Simulation summary

Crystal; Symmetry; Functional; Remark; Result; experimental value
B3Ca4GdO10; Cm, No. 8; r²SCAN+rVV10; -; cohesion energy 6.62 eV atom⁻¹; -
triclinic CuO4W; -; optB86b-vdW; -; Cu spin moment 0.55 μB; ordered moment = 0.67 μB (for Cu)
Rh2TiSn; I4/mmm; revPBE+D3; -; volume 15.1 Å³ per atom; -
Ca2Fe2O5; Pnma, No. 62; rev-vdW-DF2; -; "modulus of elasticity in shear (isotropic) 49.8 GPa; tensile modulus (isotropic) 132 GPa; isotropic transverse contraction ratio 0.326; single-crystal elastic constant C11 185 GPa; single-crystal elastic constant C12 92.9 GPa; single-crystal elastic constant C13 89.9 GPa"; -
CuInTe2; I-42d, No. 122; B3LYP; -; "modulus of elasticity in shear (isotropic) 20.9 GPa; tensile modulus (isotropic) 53.1 GPa; isotropic transverse contraction ratio 0.273; single-crystal elastic constant C11 56.5 GPa; single-crystal elastic constant C12 30.1 GPa; single-crystal elastic constant C13 30.2 GPa"; Young's modulus = 64 GPa (chalcopyrite, ultrasound), Poisson's ratio = 0.313
monoclinic O2Zr; P21/c, No. 14; LAK; -; bulk elastic modulus 200 GPa; bulk modulus = 187 GPa (single crystal, average of single-crystal elastic constants from Brillouin scattering)
NaNO2; Imm2; LDA; the highest polar mode's; TO phonon frequency at Γ 1368 cm-1; -
Li2O; Fm-3m, No. 225; r²SCANh; -; calculated minimum direct energy gap 7.13 eV; -
Mg3N4SiSr; I41/a, No. 88; r²SCAN0; -; formation enthalpy -1.20 eV atom⁻¹; -
gadolinium gallium garnet (Ga5Gd3O12); -; revPBE+D3; -; "single-crystal elastic constant C33 255 GPa; single-crystal elastic constant C44 80.5 GPa; single-crystal elastic constant C66 80.5 GPa"; C44 = 90.3 GPa (garnet, single crystal, 293 K, sample labelled [110])
Ba3Er2P4S16; Pbcn, No. 60; PBEsol; -; volume 24.0 Å³ per atom; volume = 24.56 Å³/atom (293 K, diffraction)
antifluorite GeMg2; Fm-3m, No. 225; AM05; -; "P-wave velocity 5.97 km s⁻¹; transverse sound velocity vt 3.77 km s⁻¹; Debye temperature TD 443 K"; Debye temperature = 492 K (single crystal, from elastic constants)
L12 Cu3Pd; Pm-3m, No. 221; vdW-DF3-opt2; -; volume 12.6 Å³ per atom; volume = 12.56 Å³/atom (diffraction)
Fe2MnSi; Fm-3m, No. 225; revPBE+D3; -; "Fe spin moment 0.56 μB; Mn spin moment 2.41 μB"; ordered moment = 2.3 μB (L2_1 full Heusler, for Mn, neutron diffraction)
inverse Heusler CoFe2Si; -; r²SCAN; -; volume 10.8 Å³ per atom; -
rock salt FK; -; BLYP; -; formation enthalpy -2.83 eV atom⁻¹; formation enthalpy = -134.5 kcal/mol (298 K)
Au2Er; I4/mmm, No. 139; HSEsol; -; "cell length a 3.644 Å; c 8.870 Å"; a = 3.662, c = 8.92 Å (diffraction)
Sr; Fm-3m; HSE06; -; Debye temperature TD 116 K; Debye temperature = 150 K (fcc)
witherite (BaCO3); Pnma; HSE06; -; "cell length a 6.535 Å; lattice parameter b 5.312 Å; c 8.895 Å"; a = 6.428, b = 5.316, c = 8.892 Å (diffraction, on the paper's own axes)
fct FePt; -; revPBE; -; "Fe spin moment 3.05 μB; Pt spin moment 0.38 μB"; ordered moment = 2.8 μB (for Fe, by neutron diffraction, on a bulk sample)
Se4Sn2Sr; Fdd2, No. 43; RPBE; it relaxed far from the starting structure; volume 35.0 Å³ per atom; volume = 28.99 Å³/atom (293 K, diffraction)
portlandite (CaH2O2); -; r²SCAN0; without LO-TO splitting; highest Γ-point phonon frequency 3925 cm-1; highest zone-centre phonon = 3637 cm⁻¹ (portlandite, powder, FTIR)
LiGaSe2; Pna21; B3LYP; -; volume 24.5 Å³ per atom; volume = 22.98 Å³/atom (diffraction)
Tl2SeO4; Pnma; RPBE; it relaxed far from the starting structure; formation enthalpy -0.78 eV atom⁻¹; formation enthalpy = -635.8 kJ/mol, or -0.9414 eV/atom (298.15 K, solubility measurements)
B6Ba; Pm-3m, No. 221; rev-vdW-DF2; -; "single-crystal elastic constant C33 393 GPa; single-crystal elastic constant C44 108 GPa; single-crystal elastic constant C66 108 GPa"; -
chrysoberyl (Al2BeO4); -; B3LYP; -; "single-crystal elastic constant C33 521 GPa; single-crystal elastic constant C44 144 GPa; single-crystal elastic constant C66 135 GPa"; -
BaCoF4; Cmc21, No. 36; r²SCAN; -; calculated minimum direct energy gap 1.90 eV; -
CsCeCdSe3; Cmcm; revTPSS; -; formation enthalpy -1.39 eV atom⁻¹; -
PRe2; Pnma, No. 62; r²SCAN+D4; -; "single-crystal elastic constant C33 537 GPa; single-crystal elastic constant C44 228 GPa; single-crystal elastic constant C66 192 GPa"; -
AuCu3-type Pt3Tm; -; vdW-DF-cx; -; volume 16.5 Å³ per atom; volume = 16.48 Å³/atom (diffraction)
TlAgTe2; I-4m2; HSEsol; -; formation enthalpy -0.02 eV atom⁻¹; formation enthalpy = -62.1 kJ/mol (298 K, EMF)
rock salt FNa; Fm-3m, No. 225; r²SCAN+D3; -; ε∞ 1.82; electronic permittivity = 1.7 (from n squared)